Computed values

| Compound | Space group | System | Functional | Remark | Result | experiment |
|---|---|---|---|---|---|---|
| rhombohedral AlCTa$_2$ | R3m | at the lattice parameters of Ta$_2$InC | PET-OMat-S (machine-learned potential) | without LO-TO splitting | top zone-centre optical mode 612 cm^-1 | - |
| trigonal CGe$_4$Si | P3m1 | - | GFN1-xTB (tight binding) | without LO-TO splitting | top zone-centre optical mode 525 cm^-1 | - |
| cubic AgF$_6$Te | Fm$\bar{3}$m | biaxially strained by +0.8% in the (111) plane | GGA-PBEsol | without LO-TO splitting | top zone-centre optical mode 456 cm^-1 | - |
| monoclinic C$_2$N$_2$NiSe$_2$ | C2/m | - | r2SCANh | - | largest atomic spin magnetic moment 1.535 μB | - |
| tetragonal Al$_6$Co$_3$NiTi$_2$ | I4mm | - | GGA-PBEsol | - | mean atomic volume 12.8 Å³/atom | - |
| MnZnO2 | P-4m2 | - | r²SCAN | - | D(E) averaged from about 0.4 eV below to about 0.4 eV above E$_F$ 0.128 states/eV per atom; electron spin polarization in an energy window around E$_F$ 97.83 %; highest zone-center phonon frequency of the computed cell 520.6 cm^-1; largest atomic spin magnetic moment 4.189 μB; enthalpy of mixing ΔH$_{mix}$ from the F$\bar{4}$3m end members ZnO and MnO -13.40 meV/atom | - |
| tetragonal Co$_2$NbSi$_2$ | I4/mmm | - | GGA-PBEsol | - | mass density 7.103 g cm⁻³; mean nearest-neighbour distance 2.316 Å; mean interatomic distance between cobalt and its 4 nearest neighbouring atoms 2.198 Å | - |
| orthorhombic AgGaSe$_2$ | Pmn2$_1$ | - | GGA-PBEsol | - | lowest zone-center optical phonon frequency (negative if imaginary) 19.42 cm^-1; isotropic average of the lattice thermal conductivity tensor at 300 K 0.774 W/(m·K); mean κ$_{lat}$ of the monoisotopic crystal at T = 300 K 0.777 W/(m·K) | AgGaSe2 (I-42d): thermal conductivity 1.1 W/(m K) (295 K, earlier value) |
| orthorhombic Ag$_2$PbSe$_2$Te | Cmc2$_1$ | at the lattice parameters of Ag$_2$SnSe$_2$Te | LDA | - | theoretical bandgap energy 0.00 eV | - |
| monoclinic Mg$_3$N$_6$NbTa$_2$ | C2/m | - | HSE | doubtful: it includes the strain energy of another functional's geometry | formation energy -1.12 eV/atom | - |
| KCdP | P-6m2 | - | v2-sregTM | - | effective mass of electrons 0.06 m₀ | - |
| tetragonal NiRuSc$_2$ | P4/mmm | - | HSE | - | D(E) averaged from about 0.2 eV below to about 0.2 eV above E$_F$ 0.263 states/eV per atom | - |